RbBa2P5O15 in Pc
functional: r²SCAN
computed E_gap: 5.99 eV

thortveitite-type Mn2P2O7
functional: r2SCAN0
enthalpy of formation: -2.52 eV atom⁻¹

livingstonite (HgSb4S8)
functional: r2SCANh
computed min. direct gap: 2.49 eV

schreibersite (Fe3P)
functional: vdW-DF-cx
total magnetic moment per atom: 1.35 μB/atom
lab value: saturation moment per atom 1.35 μB

CeN in Fm-3m
functional: rVV10
total magnetic moment per atom: 0.26 μB/atom

zircon-type DyVO4
functional: GGA-PBE
enthalpy of formation: -3.05 eV atom⁻¹

chernovite-(Y) (YAsO4)
functional: revPBE+D3
enthalpy of formation: -2.35 eV atom⁻¹

layered perovskite Sr2RuO4 in I4/mmm
functional: PBE0
computed E_gap: 2.32 eV

rock-salt VO in Fm-3m
functional: vdW-DF3-opt2
computed min. direct gap: 0.61 eV

LuMnO3 in P63cm
functional: BEEF-vdW
shear modulus (isotropic average): 72.8 GPa
aggregate Young's modulus: 188 GPa
effective isotropic Poisson ratio: 0.294
c11: 212 GPa
c12: 102 GPa
c13: 115 GPa

L21 Ru2TiGe
functional: PET-OMat (a learned potential that was trained on PBE), at its own relaxed structure and not DFT's
volume per atom: 14.0 Å^3/atom

C40 CrSi2 in P6222
functional: AM05
computed E_gap: 0.33 eV
lab value: band gap 0.3 eV (300 K)

Ba(IO3)2·H2O in C2/c
functional: RPBE
enthalpy of formation: -0.91 eV atom⁻¹
lab value: formation enthalpy -316 kcal/mol for Ba(IO3)2(H2O) (298 K)

CaTa2O6 in Pnma
functional: r²SCAN
remark: of the electrons alone, at long wavelengths
birefringence: 0.178

c-In2O3
functional: GGA-PBE
c33: 221 GPa
c44: 56.0 GPa
c66: 56.0 GPa

rock-salt LaN in Fm-3m
functional: HSE
volume per atom: 18.5 Å^3/atom
lab value: volume 18.30 Å³/atom (diffraction)

beta-GaS in P63/mmc
functional: rev-vdW-DF2
volume per atom: 22.0 Å^3/atom
lab value: volume 21.57 Å³/atom (diffraction)

IrAs3 in Im-3
functional: r2SCAN+rVV10
atomization energy per atom: 4.68 eV atom⁻¹

kyawthuite (BiSbO4)
functional: optB86b-vdW
remark: without LO-TO splitting
highest optical phonon frequency at Γ: 717 cm⁻¹
lab value: highest zone-centre phonon 783 cm⁻¹ (powder, Raman)

C in Fd-3m
functional: revPBE+D3
volume per atom: 5.6 Å^3/atom
lab value: volume 5.67 Å³/atom (diffraction)

BaB6 in Pm-3m
functional: r²SCAN
unit cell dimension a: 4.267 Å
lab value: a = 4.271 Å (CaB6 type, 300 K, X-ray diffraction)

Na2Ti2Sb2O in I4/mmm
functional: revPBE
longitudinal sound velocity: 4.29 km/s
shear wave velocity: 2.43 km/s
Debye temp.: 285 K
lab value: Debye temperature 209 K (calorimetric, low-temperature heat capacity fit)

CeB6 in Pm-3m
functional: PBE0
unit cell dimension a: 4.125 Å
lab value: a = 4.132 Å (simple cubic hexaboride, single crystal, lattice parameter measurement on grown crystals)

zircon-type ScPO4 in I41/amd
functional: optB88-vdW
volume per atom: 10.6 Å^3/atom
lab value: volume 10.50 Å³/atom (diffraction)